| crystal | symmetry | case | functional | remark | result | measured |
|---|---|---|---|---|---|---|
| CoTe3 | Im-3, No. 204 | - | r²SCAN | - | shear modulus G 29 GPa; elastic modulus (E) 74 GPa | - |
| Ba4Ga6As12Te | I-43m, No. 217 | - | r²SCAN+rVV10 | - | crystallographic density D_x 5.83 g/cc; E_compound − E_competing phases 196 meV per atom; cohesive energy per atom 3.49 eV/atom | - |
| Rb16PbTi15O40 | Cm | - | r²SCAN+U | the crystal is unstable | energy required to liberate one O2 molecule -0.46 eV per molecule | - |
| Mn5Co2Rh2Au4Si | Cmmm, No. 65 | - | r²SCAN | - | largest atom-resolved magnetic moment 3.90 μB; magnetization 0.00 T; unsigned degree of spin polarisation at E_F 0.00 %; energy by which FM order is favored over the best competing order -10.1 meV per magnetic atom | - |
| Cr16SiB15 | Amm2, No. 38 | - | GGA-PBEsol | - | mean atomic volume 8.4 Å^3/atom | - |
| Ni4Cu7Ga(0001) surface | P63, No. 173 | - | r²SCAN | on the NiCuGa side of (0001), next to Cu and Ni | energy of dissociatively adsorbed H2 with adjacent fragments, using the r²SCAN functional -0.40 eV | - |
| LiMg9Zr10N20 | I-4, No. 82 | slab: large | r²SCAN | - | DFT-r2SCAN adsorption energy of atomic fluorine -0.21 eV | - |
| K3DySc2O6 | I-42d | - | HSE | 4f levels left out | computed VBM–CBM gap 4.89 eV | - |
| Ba2ZnTaO6 | Fm-3m | neutral O vacancy | r²SCAN | - | net magnetic moment of the vacancy supercell relative to the pristine supercell -2.52 μB | - |
| K2Sr14Ge3Te9 | R3, No. 146 | - | r²SCAN+rVV10 | - | shear modulus G 20 GPa; elastic modulus (E) 50 GPa | - |
| K2AgBi | Cmcm, No. 63 | - | HSE06 with spin-orbit coupling | - | computed VBM–CBM gap 1.12 eV | - |
| CuTi3S6 | P-31m, No. 162 | - | r²SCAN | - | magnetic moment per atom 0.00 Bohr magnetons per atom | - |
| Co4NiPt4 | C2/m, No. 12 | - | r²SCAN | - | shear modulus G 81 GPa; elastic modulus (E) 217 GPa | - |
| chrysoberyl (beryllium aluminate) | - | - | DD-RSH-CAM | - | computed VBM–CBM gap 10.40 eV | band gap = 9.0 eV (chrysoberyl, single crystal) |
| Ce6Cu2ZrO16 | Fddd, No. 70 | ion: O, by: vacancy, directions: 3 | a search for hops corrected in HSE06 (with a learned potential, which alone relaxed some or all structures) | here with no correction for the supercell's size | O vacancy migration barrier for 3D diffusion (HSE06) 0.31 eV | - |
| LiMgVO4 | I-4, No. 82 | - | PBE0 | - | computed lowest direct bandgap 6.50 eV; crystallographic density D_x 2.64 g/cc; E_compound − E_competing phases 78 meV per atom | LiMgVO4 (Cmcm): band gap = 3.43 eV (powder, UV-Vis diffuse reflectance) |